crystal, symmetry, case, functional, remark, result, experiment
Gd2Ru3Ir, P63/mmc, -, r²SCAN, -, shear modulus G 41 GPa; Young's modulus 114 GPa, -
lithium nickel chloride (Li2NiCl6), P-31m, -, r2SCAN+rVV10, -, calculated density 2.82 g/cm^3; ΔE vs. competing phases 179 meV/atom; cohesion energy 2.97 eV per atom, -
silver zinc aluminum telluride (AgZn2AlTe4), I-42m, -, HSE, -, calculated smallest valence-to-conduction band separation at the same k-point 2.01 eV, -
MgVSi2O6, C2/c, -, r2SCAN+U, -, calculated density 3.41 g/cm^3; ΔE vs. competing phases 21 meV/atom, -
NaH4F5, I4_1/a, -, GGA-PBE, -, heat of formation -1.87 eV per atom, -
Mn2O3(OH), Pmc21, -, r2SCAN+U, -, cell volume per atom 9.3 Å³ per atom, -
Sr3SiO5, I4/mcm, -, GGA-PBE, -, heat of formation -2.93 eV per atom, -
CsGaCl4, I41/a, -, optB86b-vdW, -, cell volume per atom 33.2 Å³ per atom, CsGaCl4 (Pnma): volume = 31.91 Å³/atom (diffraction)
Li4YAl8, I4/mmm, -, GGA-PBE, -, calculated density 2.37 g/cm^3; cohesion energy 3.12 eV per atom; DOS at the Fermi level 0.42 per eV per atom, -
Ca3P3N7, P2/c, "gap: G0W0, wavelength: 589, thickness: 500", "r2SCAN with independent particles and G0W0's gap, at long wavelengths", -, static refractive index in the independent-particle approximation 1.99; zero-frequency birefringence at the independent-particle level 0.047, -
Ba-Sr-Au-Bi compound BaSrAuBi, F-43m, -, r2SCAN+rVV10, -, shear modulus G 18 GPa; Young's modulus 48 GPa, -
lithium rhodium hydride (LiRhH), P4/mmm, -, r²SCAN, -, calculated density 6.66 g/cm^3; ΔE vs. competing phases 137 meV/atom; DOS at the Fermi level 0.44 per eV per atom, -
strontium cerium oxide (Sr2CeO4), Pbam, -, r²SCAN, -, shear modulus G 50 GPa; Young's modulus 129 GPa, -
lithium zinc antimonide (LiZnSb), F-43m, -, HSE, -, heat of formation -0.45 eV per atom, -
delta-P3N5, -, -, r²SCAN, -, cell volume per atom 7.7 Å³ per atom, P3N5 (Imm2): volume = 9.25 Å³/atom (diffraction)
strontium nickel osmium oxide (SrNiOsO6), P312, -, r2SCAN+U, -, heat of formation -1.66 eV per atom, -
iridium copper boride (IrCuB), Fdd2, -, GGA-PBE, -, magnetic moment per atom 0.00 μB/atom, -
rhodium niobium oxide (RhNbO4), C2/m, spin-unpolarized, r²SCAN, -, cell volume per atom 11.1 Å³ per atom, -
calcium iron oxide (CaFeO3), Im-3, -, r²SCAN, the magnetic order is undecided, max. atomic moment 3.09 Bohr magnetons; saturation magnetic polarisation Js 0.84 T; magnitude of the spin polarisation of the Fermi-level density of states 7 %; energy of the lowest non-ferromagnetic order relative to the ferromagnetic state 1 meV per magnetic atom, "CaFeO3 (Pnma): ordered moment = 3.5 μB (for Fe, the larger of two Fe moments, in a spiral model, at 15 K, by neutron diffraction, on a powder)"
K2FeGaO4, P1, -, r2SCAN+rVV10, -, magnetic moment per atom 0.00 μB/atom, -
rubidium chromium oxide (Rb2CrO3), Pbcn, -, r2SCANh, -, "r2SCANh band gap 2.77 eV; Eg,dir − Eg (r2SCANh) 0.00 eV", -
Cs2Hg3Sn2, P-43m, -, r²SCAN, -, calculated density 6.21 g/cm^3; cohesion energy 1.51 eV per atom; DOS at the Fermi level 0.095 per eV per atom, -
Li-Cd-Pb compound Li2CdPb, F-43m, -, r²SCAN, -, cell volume per atom 20.7 Å³ per atom, volume = 19.97 Å³/atom (diffraction)
barium iron sulfide (BaFe2S3), Amm2, -, r2SCAN+rVV10, -, shear modulus G 21 GPa; Young's modulus 55 GPa, -